C2H4N2O2 (space group P21/c); MN12-SX; computed band gap 4.84 eV
C₃Cr₂Ti₂ (space group R3̄m, #166); PET-OMat-S (machine-learned potential); lowest optical phonon at the zone centre (negative if imaginary) 47.28 cm⁻¹
C₂H₆Mg (space group P2₁/c, #14); GW (G0W0@HSE06); computed smallest direct gap 4.917 eV
CrAs2Se6 (space group R3), on the lattice of CrP2Se6; r2SCAN+rVV10; net magnetic moment 0.24 μB/atom
CuAu-I-type MnPt, +1.5% [100] uniaxial strain; SevenNet-l3i5 (machine-learned potential); energy relative to the unstrained cell 0.591 meV/atom; uniaxial stress, positive in tension 0.789 GPa
Co₈MoNb₂Ta (space group P3m1, #156), at 2.5 GPa; HISS (remark: doubtful: the cell isn't fully relaxed); volume 13.2 Å³/atom
SnU (space group P6₃/mmc, #194); HSE06; density of states within about 0.2 eV of the Fermi level 0.505 states/eV per atom; spin polarisation near the Fermi level -16.14 %; largest spin moment on one atom 2.585 μB
C28H22O2S4 (space group P21/c), at 0.5 GPa; r2SCAN+D3(BJ); lowest optical phonon at the zone centre (negative if imaginary) 19.87 cm⁻¹
O₆OsRe, free-standing 2D crystal, biaxial strain ε_∥ = +1.6%; r2SCAN; net magnetic moment 0.15 μB/atom
ScAl3C3 (space group P63/mmc); HSE06; computed band gap 0.75 eV
Cu₂MgS₄Si (space group I4̄2m, #121); PBEsol; bulk modulus 84 GPa
Pb3SnSe4 (space group I-42m); r2SCAN; density 6.842 g/cm³; mean distance to the nearest neighbour 2.879 Å; lattice constant a 7.707 Å; lattice constant c 8.631 Å; mean distance from the Pb site to its 4 nearest neighbours 2.971 Å
Zr8Co2N (space group C2/m), +1.2% uniaxial strain along [010]; r2SCAN; longest distance from Zr to its first shell of neighbours 2.608 Å; mean transverse strain -0.360 %
Se₈Te₂Zr₅ (space group P3m1, #156), (0001)-plane biaxial strain: -1%; r2SCAN+rVV10; density of states within about 0.4 eV of the Fermi level 0.200 states/eV per atom; energy relative to the unstrained cell 2.311 meV/atom; mean in-plane stress, positive in tension -1.312 GPa
Li₃S₄Sb (space group I4/mmm, #139), at 6 GPa; SevenNet-l3i5 (machine-learned potential); volume 16.2 Å³/atom
epsilon-Co₃N, (112̄0)-plane biaxial strain: -0.5%; vdW-DF2; net magnetic moment 0.51 μB/atom
Ir₃Ru₃W₂ (space group P3̄m1, #164); MACE-MPA-0 (machine-learned potential); volume 14.6 Å³/atom
Cd₂O₆PSb (space group Cmcm, #63), at the lattice parameters of Mg₂SbPO₆; HSE06; computed smallest direct gap 4.441 eV
BaHfN2 (space group P4/nmm); MS2 (remark: doubtful); hole mass (harmonic mean over directions) 0.496 m_e
Ni₇Rh (space group Fm3̄m, #225); LDA (remark: without LO-TO splitting); highest zone-center phonon frequency 328 cm-1
S₃SeSn₂ (space group C2/m, #12); LDA (remark: doubtful: it includes the strain energy of another functional's geometry); formation energy -0.47 eV/atom
NiGaSe2 (space group P-4m2), at 1.5 GPa; LAK; density of states within about 0.2 eV of the Fermi level 0.673 states/eV per atom; mean Fermi velocity 2.864 10⁵ m/s
BeAg2GeTe3S (space group P1); r2SCANh; computed smallest direct gap 1.491 eV; median energy of the optical transitions 4.596 eV
PSi₃Ta₄ (space group R3̄m, #166); PBEsol; computed band gap 0.00 eV
BaLi4Sb2 (space group R-3m); PBEsol; computed smallest direct gap 1.090 eV
AlIn₆Sb₇ (space group R3m, #160), -1.5% [11̄00] uniaxial strain; PBEsol; energy relative to the unstrained cell 1.366 meV/atom; uniaxial stress, positive in tension -0.862 GPa
Li2MnGeSe4 (space group I-42m), spins parallel; PBEsol; net magnetic moment 0.62 μB/atom
C₅₂H₄₆Se₄ (space group P1̄, #2); rVV10; formation energy -0.03 eV/atom
rhombohedral BaBiO₃ (space group R3̄, #148), uniaxial ε_[0001] = -3%, ε_⊥ = 0; r2SCAN; energy relative to the unstrained cell 9.191 meV/atom; uniaxial stress, positive in tension -5.600 GPa
AgAlNi₂Te₄ (space group I4̄2m, #121); PBEsol; density of states within about 0.2 eV of the Fermi level 0.642 states/eV per atom; shear modulus (Hill average) 11.36 GPa; Young's modulus (Hill average) 32.19 GPa; elastic constant C11 74.64 GPa; elastic constant C12 58.79 GPa; elastic constant C13 60.81 GPa
EuNi₅ (space group P6/mmm, #191); PET-OMat-S (machine-learned potential); volume 14.0 Å³/atom; vs measured: volume = 13.73 Å³/atom (diffraction)
B1 BrK, uniaxial ε_[111] = +3%, ε_⊥ = 0; evGW0@r2SCAN; computed band gap 7.65 eV; vs measured: unstrained BrK (rock-salt, Fm-3m): band gap = 7.5 eV (approximate)